First-principles data

cadmium copper oxide (CdCuO2) [I-42d, #122]
functional: r2SCAN
cell volume per atom: 13.6 Å3/atom

hexagonal Na3Sb [P63/mmc, #194], at 4 GPa
functional: GW (G₀W₀@HSE06)
computed energy gap: 1.92 eV
expt.: Na3Sb (α, P63/mmc) at ambient pressure: band gap = 1.1 eV

intermetallic WRu3Al2 [P4/mmm, #123], +1% biaxial strain in the (100) plane
functional: PBEsol
electronic density of states near the Fermi level (within about 0.2 eV): 0.563 states/eV per atom
direction-averaged in-plane stress σip (positive for tension): 3.724 GPa

HfRu2Ga [P4/mmm]
functional: PBEsol
electronic density of states near the Fermi level (within about 0.2 eV): 0.569 states/eV per atom
average vF: 4.395 10⁵ m/s
isotropic shear modulus μ (Hill approximation): 92.70 GPa
Hill Young's modulus EH: 243.7 GPa
elastic stiffness coefficient c11: 323.8 GPa
elastic stiffness coefficient c12: 165.5 GPa

lithium strontium arsenide (LiSrAs) [P4/nmm, #129]
functional: GAM
remark: doubtful
ε∞ (isotropic average): 11.45
mean long-wavelength refractive index: 3.383

H2InI3Br2 [P1, #1]
functional: MACE-MPA-0+D3(BJ) (machine-learned potential)
heat of formation: -0.64 eV atom⁻¹

Sc2InAlGaN5 [Cm]
functional: r2SCAN
ε∞ (isotropic average): 7.566
mean long-wavelength refractive index: 2.751

InGaS3 [Cmc21]
functional: DD-r2SCANH
computed energy gap: 3.28 eV
expt.: InGaS3 (P61): band gap = 2.73 eV (imaging spectroscopic ellipsometry)

In3Ga2P4As [Imm2, #44], -1% biaxial strain in the (001) plane
functional: PBEsol
lowest zone-centre optic mode frequency (negative when imaginary): 48.01 cm⁻¹

Be2SSe [I-42d, #122], +1.6% uniaxial strain along [100]
functional: r2SCAN
E_strain: 1.422 meV atom⁻¹
tension-positive uniaxial stress: 1.879 GPa

In2Al3As3P2 [R3m, #160], -0.5% biaxial strain in the (0001) plane
functional: HSE06
computed energy gap: 2.13 eV

La6MnZnN2 [I4/mmm], +2.4% biaxial strain in the (110) plane, other dimensions held
functional: HSE06
magnetization M: 0.20 Bohr magnetons per atom

HgAlSCl [P3m1, #156]
functional: vdW-DF3-opt2
cell volume per atom: 26.2 Å3/atom

LaRu2SiAs [I4mm, #107]
functional: HSE06
elastic stiffness coefficient c33: 175.6 GPa
elastic stiffness coefficient c44: 90.98 GPa
Voigt-Reuss-Hill Poisson ratio ν_VRH: 0.221
vL (polycrystal): 5.639 km s⁻¹
transverse wave speed cT in a polycrystalline solid: 3.376 km s⁻¹
Debye characteristic temperature from elastic data: 425.1 K

BaWS4 [I41/amd]
functional: PET-MAD-S 1.6 (machine-learned potential)
elastic stiffness coefficient c44: 9.11 GPa
Voigt-Reuss-Hill Poisson ratio ν_VRH: 0.347
vL (polycrystal): 3.193 km s⁻¹
transverse wave speed cT in a polycrystalline solid: 1.548 km s⁻¹
Debye characteristic temperature from elastic data: 162.8 K

Mg2Zn2SeTe3 [P-4m2, #115], +2.25% shear strain between [100] and [001]
functional: LDA
E_strain: 0.749 meV atom⁻¹
shear stress τ: 0.390 GPa

B4P2AsSb [P-4m2], -1.5% uniaxial strain along [001]
functional: PET-MAD-S 1.6 (machine-learned potential)
cell volume per atom: 13.5 Å3/atom

1T-HfS2 [P-3m1], +1% biaxial strain in the (0001) plane
functional: HSE06+D3(BJ)
computed energy gap: 1.61 eV
expt.: unstrained HfS2 (1T octahedral layered, P-3m1): band gap = 1.96 eV

Ge2HfO4 [P42/mbc, #135]
functional: PBEsol
remark: without LO-TO splitting
top zone-centre optical mode: 674 cm⁻¹

zirconium molybdenum nitride (ZrMoN2) [P312, #149]
functional: PBEsol
electronic density of states near the Fermi level (within about 0.4 eV): 0.317 states/eV per atom
isotropic shear modulus μ (Hill approximation): 168.0 GPa
Hill Young's modulus EH: 426.0 GPa
elastic stiffness coefficient c11: 445.2 GPa
elastic stiffness coefficient c12: 234.6 GPa
elastic stiffness coefficient c13: 177.0 GPa

Nb6CN5 [Amm2, #38]
functional: PET-MAD-S 1.6 (machine-learned potential)
isotropic shear modulus μ (Hill approximation): 156.2 GPa
Hill Young's modulus EH: 389.7 GPa
Voigt-Reuss-Hill Poisson ratio ν_VRH: 0.248
vL (polycrystal): 7.828 km s⁻¹
transverse wave speed cT in a polycrystalline solid: 4.533 km s⁻¹
Debye characteristic temperature from elastic data: 660.9 K

SnCd2SSe2 [P3m1, #156]
functional: r2SCAN-L
heat of formation: -0.57 eV atom⁻¹

FeSeS [Pmn21]
functional: SOGGA
directional harmonic mean hole mass ⟨1/mh*⟩⁻¹: 0.701 m0
isotropic shear modulus μ (Hill approximation): 120.3 GPa
Hill Young's modulus EH: 289.1 GPa
Voigt-Reuss-Hill Poisson ratio ν_VRH: 0.202
vL (polycrystal): 7.043 km s⁻¹

scandium titanium aluminum nitride (Sc2TiAlN) [P4/mmm, #123]
functional: PBEsol+DMFT
largest screened d-shell local moment in the paramagnetic phase: 0.242 Bohr magnetons
largest instantaneous d-electron local moment: 1.602 Bohr magnetons
m*/m_band: 1.161

GaAlS2Se [Cm, #8], +0.5% biaxial strain in the (100) plane
functional: PBEsol
cell volume per atom: 22.6 Å3/atom

intermetallic Mg2AgZn2Hg [C2/m, #12], +2.25% biaxial strain in the (001) plane, other dimensions held
functional: HSE06
computed energy gap: 0.00 eV

Fr5HBr4 [I4/m, #87]
functional: r2SCAN
remark: doubtful
directional harmonic mean hole mass ⟨1/mh*⟩⁻¹: 2.963 m0

La2Ga2TeSe3 [Pm]
functional: PBEsol
computed energy gap: 0.28 eV

moissanite-6H (SiC), +3% biaxial strain in the (11-20) plane
functional: PBEsol
lowest zone-centre optic mode frequency (negative when imaginary): 135.9 cm⁻¹
ε∞ (isotropic average): 7.359
mean long-wavelength refractive index: 2.713
expt.: unstrained SiC (6H, P63mc): electronic permittivity = 6.7 (300 K), refractive index = 2.7

Sb4S3SeTe2 [R3m, #160], +5.4% shear strain between [11-20] and [1-100]
functional: PET-MAD-S 1.6+D3(BJ) (machine-learned potential)
remark: without LO-TO splitting
top zone-centre optical mode: 268 cm⁻¹

intermetallic Au3Pd [Fmmm, #69]
functional: r2SCAN
lattice constant a: 5.817 angstrom
b-axis length: 5.772 angstrom
c lattice constant: 8.012 angstrom
density ρ: 17.22 g/cm^3
mean nearest-neighbor separation: 2.865 angstrom
average distance from Au to its 12 nearest neighbors: 2.876 angstrom

intermetallic HfNiPtPd [Pmmm, #47]
functional: r2SCAN
computed energy gap: 0.00 eV